According to Boltzmann equation in r2SCAN+rVV10, Cd<sub>3</sub>SeS<sub>2</sub> (Cmc2<sub>1</sub>) (temperature: 300) has a mean lattice thermal conductivity at 300 K by the Boltzmann equation in r2SCAN of 5.62 W/(m K), a lattice thermal conductivity in its worst direction at 300 K by the Boltzmann equation in r2SCAN of 5.23 W/(m K), a ratio of the best direction's lattice thermal conductivity to the worst's at 300 K by the Boltzmann equation in r2SCAN of 1.18, a mean width of the phonons, as a share of their frequency, at 300 K by the Boltzmann equation in r2SCAN of 1.75 % and a share of the lattice thermal conductivity that is tunnelling between modes at 300 K by the Boltzmann equation in r2SCAN of 2.28 %. According to Boltzmann equation in r2SCAN, CdBeSe<sub>2</sub> (I-42d) (temperature: 300) has a mean lattice thermal conductivity at 300 K by the Boltzmann equation in r2SCAN of 7.11 W/(m K), a lattice thermal conductivity in r2SCAN at 300 K in the worst direction of 6.29 W/(m K), a ratio of the lattice thermal conductivity in r2SCAN at 300 K in the best direction to that in the worst of 1.19, a mean width of the phonons, as a share of their frequency, in r2SCAN at 300 K of 0.9 % and a share of the lattice thermal conductivity that is tunnelling between modes at 300 K by the Boltzmann equation in r2SCAN of 1.57 %. According to Boltzmann equation in r2SCAN+rVV10, CdIn<sub>2</sub>SnP<sub>4</sub> (I-42m) (temperature: 300) has a mean lattice thermal conductivity at 300 K by the Boltzmann equation in r2SCAN of 26.33 W/(m K), a lattice thermal conductivity in its worst direction at 300 K by the Boltzmann equation in r2SCAN of 25.98 W/(m K), a ratio of the best direction's lattice thermal conductivity to the worst's at 300 K by the Boltzmann equation in r2SCAN of 1.02, a mean width of the phonons, as a share of their frequency, at 300 K by the Boltzmann equation in r2SCAN of 0.37 % and a share of the lattice thermal conductivity that is tunnelling between modes at 300 K by the Boltzmann equation in r2SCAN of 0.32 %. At the Boltzmann equation in r2SCAN level, DyPaO4 (I41/amd) (temperature: 300) shows a mean lattice thermal conductivity at 300 K by the Boltzmann equation in r2SCAN of 9.93 W/(m K), a lattice thermal conductivity in its worst direction at 300 K by the Boltzmann equation in r2SCAN of 9.86 W/(m K), a ratio of the best direction's lattice thermal conductivity to the worst's at 300 K by the Boltzmann equation in r2SCAN of 1.02, a mean width of the phonons, as a share of their frequency, in r2SCAN at 300 K of 2.5 % and a share of the lattice thermal conductivity that is tunnelling between modes at 300 K by the Boltzmann equation in r2SCAN of 8.00 %. At the Boltzmann equation in r2SCAN+rVV10 level, MgAg2SiTe4 (I-4, No. 82) (temperature: 300) shows a mean lattice thermal conductivity at 300 K by the Boltzmann equation in r2SCAN of 0.82 W/(m K), a lattice thermal conductivity in its worst direction at 300 K by the Boltzmann equation in r2SCAN of 0.77 W/(m K), a ratio of the best direction's lattice thermal conductivity to the worst's at 300 K by the Boltzmann equation in r2SCAN of 1.09, a mean width of the phonons, as a share of their frequency, in r2SCAN with dispersion forces at 300 K of 4.1 % and a share of the lattice thermal conductivity that is tunnelling between modes in r2SCAN with dispersion forces at 300 K of 11.23 %. According to Boltzmann equation in r2SCAN, MgAl<sub>2</sub>GeN<sub>4</sub> (Pmn2<sub>1</sub>) (temperature: 300) has a mean lattice thermal conductivity at 300 K by the Boltzmann equation in r2SCAN of 89.87 W/(m K), a lattice thermal conductivity in its worst direction at 300 K by the Boltzmann equation in r2SCAN of 82.98 W/(m K), a ratio of the best direction's lattice thermal conductivity to the worst's at 300 K by the Boltzmann equation in r2SCAN of 1.13, a mean width of the phonons, as a share of their frequency, at 300 K by the Boltzmann equation in r2SCAN of 0.29 % and a share of the lattice thermal conductivity that is tunnelling between modes at 300 K by the Boltzmann equation in r2SCAN of 0.23 %. According to Boltzmann equation in r2SCAN, TaCoCa2O6 (P21/m, No. 11) (temperature: 300) has a mean lattice thermal conductivity at 300 K by the Boltzmann equation in r2SCAN of 7.20 W/(m K), a lattice thermal conductivity in its worst direction at 300 K by the Boltzmann equation in r2SCAN of 6.67 W/(m K), a ratio of the best direction's lattice thermal conductivity to the worst's at 300 K by the Boltzmann equation in r2SCAN of 1.14, a mean width of the phonons, as a share of their frequency, at 300 K by the Boltzmann equation in r2SCAN of 1.79 % and a share of the lattice thermal conductivity that is tunnelling between modes at 300 K by the Boltzmann equation in r2SCAN of 7.09 %. According to Boltzmann equation in r2SCAN, ZrSnO4 (P2/c) (temperature: 300) has a mean lattice thermal conductivity at 300 K by the Boltzmann equation in r2SCAN of 12.39 W/(m K), a lattice thermal conductivity in r2SCAN at 300 K in the worst direction of 10.0 W/(m K), a ratio of the best direction's lattice thermal conductivity to the worst's at 300 K by the Boltzmann equation in r2SCAN of 1.41, a mean width of the phonons, as a share of their frequency, at 300 K by the Boltzmann equation in r2SCAN of 1.35 % and a share of the lattice thermal conductivity that is tunnelling between modes at 300 K by the Boltzmann equation in r2SCAN of 3.08 %. At the Boltzmann equation in r2SCAN level, Cu<sub>3</sub>TaTe<sub>2</sub>Se<sub>2</sub> (Cmm2) (temperature: 300) shows a mean lattice thermal conductivity at 300 K by the Boltzmann equation in r2SCAN of 4.20 W/(m K), a lattice thermal conductivity in its worst direction at 300 K by the Boltzmann equation in r2SCAN of 4.03 W/(m K), a ratio of the best direction's lattice thermal conductivity to the worst's at 300 K by the Boltzmann equation in r2SCAN of 1.08, a mean width of the phonons, as a share of their frequency, at 300 K by the Boltzmann equation in r2SCAN of 1.58 % and a share of the lattice thermal conductivity that is tunnelling between modes at 300 K by the Boltzmann equation in r2SCAN of 1.18 %. According to Boltzmann equation in r2SCAN+rVV10, Zn<sub>5</sub>In<sub>2</sub>Te<sub>8</sub> (C2) (temperature: 300) has a mean lattice thermal conductivity at 300 K by the Boltzmann equation in r2SCAN of 4.58 W/(m K), a lattice thermal conductivity in its worst direction at 300 K by the Boltzmann equation in r2SCAN of 3.35 W/(m K), a ratio of the best direction's lattice thermal conductivity to the worst's at 300 K by the Boltzmann equation in r2SCAN of 1.60, a mean width of the phonons, as a share of their frequency, at 300 K by the Boltzmann equation in r2SCAN of 1.01 % and a share of the lattice thermal conductivity that is tunnelling between modes at 300 K by the Boltzmann equation in r2SCAN of 2.35 %. According to Boltzmann equation in r2SCAN, ordered Ga<sub>0.5</sub>Al<sub>0.5</sub>N (Pna2<sub>1</sub>) (temperature: 300) has a mean lattice thermal conductivity at 300 K by the Boltzmann equation in r2SCAN of 110.50 W/(m K), a lattice thermal conductivity in its worst direction at 300 K by the Boltzmann equation in r2SCAN of 107.70 W/(m K), a ratio of the best direction's lattice thermal conductivity to the worst's at 300 K by the Boltzmann equation in r2SCAN of 1.04, a mean width of the phonons, as a share of their frequency, in r2SCAN at 300 K of 0.3 % and a share of the lattice thermal conductivity that is tunnelling between modes at 300 K by the Boltzmann equation in r2SCAN of 0.13 %. According to Boltzmann equation in r2SCAN, AlTa<sub>2</sub>O<sub>6</sub> (Cmmm) (temperature: 300) has a mean lattice thermal conductivity at 300 K by the Boltzmann equation in r2SCAN of 10.97 W/(m K), a lattice thermal conductivity in its worst direction at 300 K by the Boltzmann equation in r2SCAN of 10.13 W/(m K), a ratio of the best direction's lattice thermal conductivity to the worst's at 300 K by the Boltzmann equation in r2SCAN of 1.16, a mean width of the phonons, as a share of their frequency, in r2SCAN at 300 K of 1.9 % and a share of the lattice thermal conductivity that is tunnelling between modes at 300 K by the Boltzmann equation in r2SCAN of 4.15 %. According to Boltzmann equation in r2SCAN, MgBe<sub>2</sub>Se<sub>3</sub> (Cmc2<sub>1</sub>) (temperature: 300) has a mean lattice thermal conductivity at 300 K by the Boltzmann equation in r2SCAN of 20.16 W/(m K), a lattice thermal conductivity in its worst direction at 300 K by the Boltzmann equation in r2SCAN of 18.37 W/(m K), a ratio of the best direction's lattice thermal conductivity to the worst's at 300 K by the Boltzmann equation in r2SCAN of 1.15, a mean width of the phonons, as a share of their frequency, in r2SCAN at 300 K of 0.6 % and a share of the lattice thermal conductivity that is tunnelling between modes in r2SCAN at 300 K of 0.62 %. At the Boltzmann equation in r2SCAN level, zinc-blende GaP (F-43m) (temperature: 300, grain: 1) shows a mean lattice thermal conductivity at 300 K by the Boltzmann equation in r2SCAN of 102.07 W/(m K), a lattice thermal conductivity in its worst direction at 300 K by the Boltzmann equation in r2SCAN of 102.07 W/(m K), a ratio of the best direction's lattice thermal conductivity to the worst's at 300 K by the Boltzmann equation in r2SCAN of 1.00, a mean width of the phonons, as a share of their frequency, at 300 K by the Boltzmann equation in r2SCAN of 0.59 %, a share of the lattice thermal conductivity that is tunnelling between modes at 300 K by the Boltzmann equation in r2SCAN of 0.39 % and a mean lattice thermal conductivity in grains of 1 nm at 300 K by the Boltzmann equation in r2SCAN of 0.770 W/(m K). Measurements on it find a thermal conductivity of 77 W/(m K) (300 K, handbook value). According to Boltzmann equation in r2SCAN+rVV10, ordered MgTe<sub>0.75</sub>Se<sub>0.25</sub> (P-43m) (temperature: 300) has a mean lattice thermal conductivity at 300 K by the Boltzmann equation in r2SCAN of 11.03 W/(m K), a lattice thermal conductivity in its worst direction at 300 K by the Boltzmann equation in r2SCAN of 11.03 W/(m K), a ratio of the best direction's lattice thermal conductivity to the worst's at 300 K by the Boltzmann equation in r2SCAN of 1.00, a mean width of the phonons, as a share of their frequency, at 300 K by the Boltzmann equation in r2SCAN of 0.80 % and a share of the lattice thermal conductivity that is tunnelling between modes at 300 K by the Boltzmann equation in r2SCAN of 1.28 %. At the Boltzmann equation in r2SCAN+rVV10 level, Bi3InTe6 (Cm) (temperature: 300) shows a mean lattice thermal conductivity at 300 K by the Boltzmann equation in r2SCAN of 0.78 W/(m K), a mean width of the phonons, as a share of their frequency, in r2SCAN with dispersion forces at 300 K of 4.5 % and a share of the lattice thermal conductivity that is tunnelling between modes at 300 K by the Boltzmann equation in r2SCAN of 17.76 %. According to Boltzmann equation in r2SCAN+D4, Y<sub>2</sub>Te<sub>5</sub> (Cmcm) (remark: without scattering by electrons; metallic, and in good metals electrons carry most of the heat; the lattice part leaves out scattering by electrons, so may be too high) has a mean lattice thermal conductivity at 300 K by the Boltzmann equation in r2SCAN of 2.69 W/(m K), a lattice thermal conductivity in its worst direction at 300 K by the Boltzmann equation in r2SCAN of 0.56 W/(m K) and a ratio of the lattice thermal conductivity in r2SCAN with dispersion forces at 300 K in the best direction to that in the worst of 6.69. According to Boltzmann equation in r2SCAN+rVV10, YCuTe2 (P3m1) (temperature: 300) has a mean lattice thermal conductivity at 300 K by the Boltzmann equation in r2SCAN of 4.25 W/(m K), a lattice thermal conductivity in its worst direction at 300 K by the Boltzmann equation in r2SCAN of 3.33 W/(m K), a ratio of the best direction's lattice thermal conductivity to the worst's at 300 K by the Boltzmann equation in r2SCAN of 1.42, a mean width of the phonons, as a share of their frequency, at 300 K by the Boltzmann equation in r2SCAN of 1.80 % and a share of the lattice thermal conductivity that is tunnelling between modes at 300 K by the Boltzmann equation in r2SCAN of 2.00 %. At the Boltzmann equation in r2SCAN+rVV10 level, Pb<sub>3</sub>SnTe<sub>4</sub> (Cmmm) (temperature: 300) shows a mean lattice thermal conductivity at 300 K by the Boltzmann equation in r2SCAN of 1.05 W/(m K), a lattice thermal conductivity in its worst direction at 300 K by the Boltzmann equation in r2SCAN of 1.00 W/(m K), a ratio of the best direction's lattice thermal conductivity to the worst's at 300 K by the Boltzmann equation in r2SCAN of 1.12, a mean width of the phonons, as a share of their frequency, at 300 K by the Boltzmann equation in r2SCAN of 7.70 % and a share of the lattice thermal conductivity that is tunnelling between modes at 300 K by the Boltzmann equation in r2SCAN of 26.28 %. At the Boltzmann equation in r2SCAN level, ZnIn<sub>2</sub>Te<sub>4</sub> (I-4) shows a mean lattice thermal conductivity at 300 K by the Boltzmann equation in r2SCAN of 3.63 W/(m K), a lattice thermal conductivity in its worst direction at 300 K by the Boltzmann equation in r2SCAN of 3.61 W/(m K), a ratio of the best direction's lattice thermal conductivity to the worst's at 300 K by the Boltzmann equation in r2SCAN of 1.01, a mean width of the phonons, as a share of their frequency, at 300 K by the Boltzmann equation in r2SCAN of 1.00 % and a share of the lattice thermal conductivity that is tunnelling between modes at 300 K by the Boltzmann equation in r2SCAN of 1.00 %. In the lab, ZnIn2Te4 (I-4) shows a thermal conductivity of 2.1 W/(m K) (300 K). According to Boltzmann equation in r2SCAN+rVV10, CdTe (temperature: 300) has a mean lattice thermal conductivity at 300 K by the Boltzmann equation in r2SCAN of 5.58 W/(m K), a lattice thermal conductivity in its worst direction at 300 K by the Boltzmann equation in r2SCAN of 5.58 W/(m K), a ratio of the best direction's lattice thermal conductivity to the worst's at 300 K by the Boltzmann equation in r2SCAN of 1.00, a mean width of the phonons, as a share of their frequency, at 300 K by the Boltzmann equation in r2SCAN of 2.70 % and a share of the lattice thermal conductivity that is tunnelling between modes at 300 K by the Boltzmann equation in r2SCAN of 1.59 %. When it is measured, the thermal conductivity is 0.06 W/(cm K) (zincblende). According to Boltzmann equation in r2SCAN, Gd<sub>3</sub>GaO (Pnma) (temperature: 300) (remark: without scattering by electrons or spins; metallic, and in good metals electrons carry most of the heat; the lattice part leaves out scattering by electrons, so may be too high) has a mean lattice thermal conductivity at 300 K by the Boltzmann equation in r2SCAN of 2.10 W/(m K), a lattice thermal conductivity in r2SCAN at 300 K in the worst direction of 1.87 W/(m K) and a ratio of the best direction's lattice thermal conductivity to the worst's at 300 K by the Boltzmann equation in r2SCAN of 1.28. At the Boltzmann equation in r2SCAN+rVV10 level, Mg<sub>2</sub>CdTe<sub>3</sub> (Imm2) (temperature: 300) shows a mean lattice thermal conductivity at 300 K by the Boltzmann equation in r2SCAN of 5.39 W/(m K), a lattice thermal conductivity in r2SCAN with dispersion forces at 300 K in the worst direction of 5.00 W/(m K), a ratio of the lattice thermal conductivity in r2SCAN with dispersion forces at 300 K in the best direction to that in the worst of 1.23, a mean width of the phonons, as a share of their frequency, in r2SCAN with dispersion forces at 300 K of 1.2 % and a share of the lattice thermal conductivity that is tunnelling between modes at 300 K by the Boltzmann equation in r2SCAN of 1.00 %. According to Boltzmann equation in r2SCAN, ZnAlSbTe (Pmn2<sub>1</sub>) (temperature: 300) has a mean lattice thermal conductivity at 300 K by the Boltzmann equation in r2SCAN of 14.24 W/(m K), a lattice thermal conductivity in its worst direction at 300 K by the Boltzmann equation in r2SCAN of 13.60 W/(m K), a ratio of the best direction's lattice thermal conductivity to the worst's at 300 K by the Boltzmann equation in r2SCAN of 1.10, a mean width of the phonons, as a share of their frequency, in r2SCAN at 300 K of 0.7 % and a share of the lattice thermal conductivity that is tunnelling between modes in r2SCAN at 300 K of 0.31 %. According to Boltzmann equation in r2SCAN+rVV10, Y<sub>2</sub>SiTe (R-3m) (temperature: 300, grain: 1) (remark: without scattering by electrons; metallic, and in good metals electrons carry most of the heat; the lattice part leaves out scattering by electrons, so may be too high) has a mean lattice thermal conductivity at 300 K by the Boltzmann equation in r2SCAN of 15.10 W/(m K), a lattice thermal conductivity in its worst direction at 300 K by the Boltzmann equation in r2SCAN of 14.69 W/(m K), a ratio of the best direction's lattice thermal conductivity to the worst's at 300 K by the Boltzmann equation in r2SCAN of 1.08 and a mean lattice thermal conductivity in grains of 1 nm at 300 K by the Boltzmann equation in r2SCAN of 0.640 W/(m K). According to Boltzmann equation in r2SCAN, In5As3S3 (Pmm2) (temperature: 300) has a mean lattice thermal conductivity at 300 K by the Boltzmann equation in r2SCAN of 5.26 W/(m K), a mean width of the phonons, as a share of their frequency, at 300 K by the Boltzmann equation in r2SCAN of 1.65 % and a share of the lattice thermal conductivity that is tunnelling between modes at 300 K by the Boltzmann equation in r2SCAN of 1.51 %. According to Boltzmann equation in r2SCAN+D4, Ac<sub>2</sub>Ga<sub>2</sub>Te (R-3m) (remark: without scattering by electrons; metallic, and in good metals electrons carry most of the heat; the lattice part leaves out scattering by electrons, so may be too high) has a mean lattice thermal conductivity at 300 K by the Boltzmann equation in r2SCAN of 5.98 W/(m K), a lattice thermal conductivity in its worst direction at 300 K by the Boltzmann equation in r2SCAN of 5.87 W/(m K) and a ratio of the best direction's lattice thermal conductivity to the worst's at 300 K by the Boltzmann equation in r2SCAN of 1.03. According to Boltzmann equation in r2SCAN+rVV10, BeTe (F-43m) (temperature: 300) has a mean lattice thermal conductivity at 300 K by the Boltzmann equation in r2SCAN of 83.50 W/(m K), a lattice thermal conductivity in its worst direction at 300 K by the Boltzmann equation in r2SCAN of 83.50 W/(m K), a ratio of the best direction's lattice thermal conductivity to the worst's at 300 K by the Boltzmann equation in r2SCAN of 1.00, a mean width of the phonons, as a share of their frequency, at 300 K by the Boltzmann equation in r2SCAN of 0.20 % and a share of the lattice thermal conductivity that is tunnelling between modes at 300 K by the Boltzmann equation in r2SCAN of 0.26 %. According to Boltzmann equation in r2SCAN+rVV10, CdInSbTe (Pmn21) (temperature: 300) has a mean lattice thermal conductivity at 300 K by the Boltzmann equation in r2SCAN of 4.64 W/(m K), a lattice thermal conductivity in its worst direction at 300 K by the Boltzmann equation in r2SCAN of 4.11 W/(m K), a ratio of the best direction's lattice thermal conductivity to the worst's at 300 K by the Boltzmann equation in r2SCAN of 1.24, a mean width of the phonons, as a share of their frequency, at 300 K by the Boltzmann equation in r2SCAN of 2.05 % and a share of the lattice thermal conductivity that is tunnelling between modes at 300 K by the Boltzmann equation in r2SCAN of 1.69 %. At the Boltzmann equation in r2SCAN+rVV10 level, Bi<sub>8</sub>Se<sub>3</sub> (R-3m) (remark: without scattering by electrons; metallic, and in good metals electrons carry most of the heat; the lattice part leaves out scattering by electrons, so may be too high) shows a mean lattice thermal conductivity at 300 K by the Boltzmann equation in r2SCAN of 1.32 W/(m K). At the Boltzmann equation in r2SCAN level, AgCuZnSnTe<sub>4</sub> (I-4) (temperature: 300) shows a mean lattice thermal conductivity at 300 K by the Boltzmann equation in r2SCAN of 3.47 W/(m K), a lattice thermal conductivity in r2SCAN at 300 K in the worst direction of 3.34 W/(m K), a ratio of the lattice thermal conductivity in r2SCAN at 300 K in the best direction to that in the worst of 1.06, a mean width of the phonons, as a share of their frequency, in r2SCAN at 300 K of 2.4 % and a share of the lattice thermal conductivity that is tunnelling between modes at 300 K by the Boltzmann equation in r2SCAN of 2.18 %. At the Boltzmann equation in r2SCAN+rVV10 level, BaSn<sub>3</sub>S<sub>4</sub> (P2<sub>1</sub>/c) (temperature: 300) shows a mean lattice thermal conductivity at 300 K by the Boltzmann equation in r2SCAN of 0.58 W/(m K), a lattice thermal conductivity in its worst direction at 300 K by the Boltzmann equation in r2SCAN of 0.46 W/(m K), a ratio of the best direction's lattice thermal conductivity to the worst's at 300 K by the Boltzmann equation in r2SCAN of 1.61, a mean width of the phonons, as a share of their frequency, at 300 K by the Boltzmann equation in r2SCAN of 6.19 % and a share of the lattice thermal conductivity that is tunnelling between modes at 300 K by the Boltzmann equation in r2SCAN of 37.52 %.